With DD-RSH-CAM, we obtain for Cl2 Cr1 H4 O2 in C2/m (remark: not the ground state) a theoretical widest band gap in the vicinity of the Fermi level of 6.568 eV, a theoretical gap between the highest occupied and lowest unoccupied levels of 6.568 eV and a largest local spin magnetic moment μ_spin of 3.763 Bohr magnetons.
With r2SCAN meta-GGA, we obtain for the (100) surface of Ca2B2SiO7 in P-421m (3.5 Å film) a specific surface energy of 1.05 J m-2.
With HSE06 hybrid DFT, we obtain for Y substituting for Nb in A15 Nb3Ge in Pm-3n (1 in 24) (remark: doubtful: the average over energy may be far from the value at the Fermi level itself, and can even change the other way) an electronic density of states near the Fermi level (within about 0.4 eV) of 0.777 states/eV per atom.
With r2SCAN meta-GGA, we obtain for the (100) surface of AgCuTeO in P4/nmm (7.5 Å film) (remark: doubtful) an electronic density of states near the Fermi level (within about 0.2 eV) of 0.525 states/eV per atom.
With HISS, we obtain for Al3 In2 P4 Sb1 in Cm a theoretical band gap of 2.02 eV.
With PBEsol+DMFT, we obtain for MnNi4Ge6 in I-42m a long-time d-shell moment in the paramagnet (maximum over sites) of 3.772 Bohr magnetons and a largest instantaneous d-shell magnetic moment of 3.880 Bohr magnetons.
Calculations on As1 Se3 Y4 in I4/mmm with SOGGA11 yield an electronic density of states near the Fermi level (within about 0.4 eV) of 0.419 states/eV per atom.
With DFT-LDA, we obtain for Mg1 Ni2 Si2 Y1(11-20) surface in P-3m1 (8.1 Å thick) (remark: doubtful: it includes the strain energy of another functional's geometry) a specific surface energy of 1.71 J m-2.
Calculations on the (10-10) surface of Co2Ga2Ge in P-3m1 (6.8 Å film) with GGA-PBEsol yield a theoretical band gap of 0.00 eV.
Calculations on Cu2 S1 Se2 Si1(100) surface in Cmc2_1 (5.7 Å thick) with DFT-LDA (remark: doubtful: it includes the strain energy of another functional's geometry) yield a specific surface energy of 0.39 J m-2.
Calculations on Mn substituting for Ag in AgCuFe2O4 in P-6m2 (1 in 4) with HSE06 hybrid DFT (remark: doubtful: it includes the strain energy of another functional's geometry) yield a ΔE_sub of -1.06 eV.
Calculations on Mg4 Sc1 Se5(100) surface in I4/mmm (7.7 Å thick) with GGA-PBEsol yield an electron work function of 3.44 eV.
Calculations on Ni substituting for Cr in C11b Cr2Al (site fraction 1/18) with HSE06 hybrid DFT yield an electronic density of states near the Fermi level (within about 0.4 eV) of 0.402 states/eV per atom.
With HSEsol, we obtain for B substituting for N (site 2 of 4) in C1 N4 Nb1 W4 in P3m1 (site fraction 1/16) an electronic density of states near the Fermi level (within about 0.4 eV) of 0.303 states/eV per atom.
With HISS, we obtain for a neutral vacancy on the W sublattice in a sheet of Mo1 Se1 Te3 W1 (calculated in a cell of 36 atoms) (remark: doubtful) an electron affinity χ of 4.88 eV.
Calculations on Au5 Hf3(110) surface in P4/mmm (12.4 Å thick) with DFT-LDA yield an electronic density of states near the Fermi level (within about 0.2 eV) of 0.608 states/eV per atom.
Calculations on AuCu I with DFT-LDA yield an electronic density of states near the Fermi level (within about 0.4 eV) of 0.281 states/eV per atom.
With r2SCAN meta-GGA, we obtain for Hg substituting for Al in Al12 W1 in Im-3 (site fraction 1/24) a cell length a of 7.574 Å, an average distance from the dopant site to its 11 nearest neighbors of 2.882 Å and a change in average atomic volume of 1.400 %.
Calculations on Mg substituting for In (site 2 of 6) in Al1 In6 P7 in R3m (site fraction 1/18) with r2SCAN meta-GGA yield a cell length a of 4.127 Å, a c of 70.89 Å, an average distance from the dopant site to its 4 nearest neighbors of 2.517 Å and a change in average atomic volume of -0.303 %.
Calculations on Mg2Hf2ZnCd3 in Fmmm with r2SCAN meta-GGA yield a mean bond length at the Cd site for 14-fold coordination of 3.157 Å.
Calculations on Lu substituting for Ag in chalcopyrite silver gallium disulfide (site fraction 1/10) with HSE06 hybrid DFT yield a theoretical widest band gap in the vicinity of the Fermi level of 1.993 eV. Experiment gives undoped AgGaS2 (I-42d) a band gap of 2.7 eV (77 K, photoluminescence excitation).
With LDA (VWN), we obtain for LaScAl4 in Pmma an electronic density of states near the Fermi level (within about 0.4 eV) of 0.586 states/eV per atom.
Calculations on Ba2 O6 Ru1 Ta1 in P4/mmm with BEEF-vdW yield an electronic density of states near the Fermi level (within about 0.4 eV) of 0.276 states/eV per atom, a spin polarization near E_F of -5.53 % and a largest local spin magnetic moment μ_spin of 0.321 Bohr magnetons.
With HSE03, we obtain for N4 Ti1 V1 Zr2(11-20) surface in R3m (4.6 Å thick) a theoretical band gap of 0.00 eV.
With GGA-PBEsol, we obtain for Bi2 Cd1 Sn1(110) surface in I-42d (7.1 Å thick) an electron work function of 4.36 eV.
Calculations on the (10-10) surface of Ti2NSb in P63/mmc (13.9 Å film) with GGA-PBEsol yield an electronic density of states near the Fermi level (within about 0.2 eV) of 0.780 states/eV per atom.
With r2SCAN+SOC, we obtain for Bi1 C2 Ge1 Hf4 in P-6m2 (remark: doubtful: it includes the strain energy of another functional's geometry) an E_f of -0.78 eV atom⁻¹.
With GGA-PBEsol, we obtain for Hf2 In3 Mg1(110) surface in P4/mmm (4.4 Å thick) an electron work function of 4.01 eV.
Calculations on Sn substituting for Cr (8-fold site) in Cr4VTe8 in P-3m1 (1 in 8) with r2SCAN meta-GGA yield an electronic density of states near the Fermi level (within about 0.4 eV) of 0.462 states/eV per atom, a spin polarization near E_F of 50.34 %, a total magnetization of the cell of 23.77 Bohr magnetons and a largest local spin magnetic moment μ_spin of 3.403 Bohr magnetons.
With rev-vdW-DF2, we obtain for a (010)-oriented film of Ba1 Ga2 Si2 Sr2 (~12 Å thick, indexed on the ordered crystal's axes, outermost Ba replaced by Ca) an electronic density of states near the Fermi level (within about 0.2 eV) of 0.517 states/eV per atom.
Calculations on C substituting for N (site 8 of 8) in Hf2 N8 Ta1 Zr5 in P1 (site fraction 1/16) with HSE06 hybrid DFT yield an electronic density of states near the Fermi level (within about 0.4 eV) of 0.209 states/eV per atom.
Calculations on a (100)-oriented surface of silver tantalate (AgTaO3) in P4/mbm (11.0 Å thick) with mTASK yield an ionization energy of 5.77 eV.